{"formula": "orthorhombic ordered Na2AuSb0.5As0.5", "sg": "Amm2", "case": "-1.5% isotropic strain within the (100) plane", "xc": "HSE06@PBE", "computed bandgap [eV]": 0.7}
{"formula": "orthorhombic ordered Na0.5Li0.5Si", "sg": "Imm2", "xc": "DFT-PBE", "formation energy [eV/atom]": 0.3}
{"formula": "hexagonal ordered In0.5Ga0.5S", "sg": "P-6m2", "xc": "PBE+D3(BJ)", "remark": "without LO-TO splitting", "top zone-centre optical mode [cm⁻¹]": 332}
{"formula": "cubic BaFCl", "sg": "F-43m", "case": "at the lattice parameters of SrFCl", "xc": "PET-OMAD-S (machine-learned potential)", "lowest optical phonon frequency at Γ (imaginary shown as negative) [cm⁻¹]": 156.8}
{"formula": "tetragonal WN", "sg": "I4/mmm", "case": "+2.4% biaxial strain in (001), no Poisson relaxation", "xc": "LAK", "computed bandgap [eV]": 0.0}
{"formula": "trigonal TaReS2Te2", "sg": "P3m1", "xc": "rev-vdW-DF2", "average DOS within approximately ±0.2 eV of the Fermi level [states/eV per atom]": 0.901}
{"formula": "triclinic Cd2B2O5", "sg": "P-1", "xc": "PBE+D3", "computed bandgap [eV]": 2.5}
{"formula": "Pb2TiSnO6", "sg": "P4/mmm", "xc": "DFT-PBE", "cell volume per atom [Å³/atom]": 13}
{"formula": "hcp Au", "sg": "P63/mmc", "xc": "DFT-PBE", "crystallographic density Dx [g/cm³]": 18.16, "average nearest-neighbor distance [Å]": 2.922, "unit-cell parameter a [Å]": 2.922, "cell parameter along the c axis [Å]": 4.873, "shortest Au nearest-neighbor distance [Å]": 2.922, "observed": "a = 2.9, c = 4.88 Å (diffraction); Au (Fm-3m): density = 19.32 g/cm³ (cast)"}
{"formula": "tetragonal CdGe4Se2Te3", "sg": "I4mm", "xc": "DFT (LDA)", "remark": "doubtful", "average DOS within approximately ±0.2 eV of the Fermi level [states/eV per atom]": 0.161}
{"formula": "pyrochlore Cd2Sb2O7", "xc": "DFT-PBEsol", "formation energy [eV/atom]": -1.4}
{"formula": "orthorhombic ordered TiSi0.75Ge0.25", "sg": "Fmmm", "xc": "DFT (r2SCAN)", "cell volume per atom [Å³/atom]": 15}
{"formula": "orthorhombic ordered W0.5Mo0.5O3", "sg": "Pmma", "case": "Pmma configuration, 33% heteroatomic pairs", "xc": "vdW-DF2", "computed bandgap [eV]": 0.0}
{"formula": "GeSiC", "sg": "P3m1", "xc": "PET-OMat-S (machine-learned potential)", "cell volume per atom [Å³/atom]": 14}
{"formula": "tetragonal CaMgTi2P4", "sg": "P4/mmm", "xc": "DFT (r2SCAN)", "average DOS within approximately ±0.2 eV of the Fermi level [states/eV per atom]": 0.273, "Hill-averaged shear modulus GH [GPa]": 56.74, "VRH-averaged elastic modulus E [GPa]": 142.0, "c11 [GPa]": 201.6, "c12 [GPa]": 37.21, "c13 [GPa]": 39.68}
{"formula": "rhombohedral ordered Sc0.8In0.2N", "sg": "R-3m", "xc": "DFT (r2SCAN)", "electron band mass [m₀]": 0.41}
{"formula": "GeSb2Se4", "case": "atomically thin sheet, -0.75% in-plane biaxial strain", "xc": "DFT (LDA)", "remark": "doubtful", "ionization potential (IP) [eV]": 5.7}
{"formula": "MgGeSi", "sg": "R3m", "xc": "PET-OMAD-S (machine-learned potential)", "incompressibility [GPa]": 60}
{"formula": "ScYAl2O6", "sg": "P-3m1", "case": "-1% biaxial strain in the (0001) plane", "xc": "PET-OMat-S (machine-learned potential)", "elastic strain energy [meV atom⁻¹]": 1.855, "average in-plane normal stress (+ tensile, − compressive) [GPa]": -2.645}
{"formula": "orthorhombic NbW3Se8", "sg": "Pmm2", "case": "under uniaxial strain of +2.4% in the [100] direction", "xc": "rev-vdW-DF2", "average DOS within approximately ±0.4 eV of the Fermi level [states/eV per atom]": 0.258}
{"formula": "trigonal ordered Sc0.25In0.5Ga0.25N", "sg": "P3m1", "xc": "DFT-PBE", "cell volume per atom [Å³/atom]": 15}
{"formula": "tetragonal PbSnO2", "sg": "P4mm", "case": "under uniaxial strain of +1.5% in the [110] direction", "xc": "rev-vdW-DF2", "elastic strain energy [meV atom⁻¹]": 1.668, "tension-positive uniaxial stress [GPa]": 1.996}
{"formula": "monoclinic MgCd2SeTe2", "sg": "Cm", "case": "+3% strain along the [010] axis, no transverse cell relaxation", "xc": "DFT-PBE", "computed minimum direct band gap [eV]": 0.775}
{"formula": "TiS2", "case": "atomically thin sheet", "xc": "DFT-PBE", "lowest optical phonon frequency at Γ (imaginary shown as negative) [cm⁻¹]": 124.0}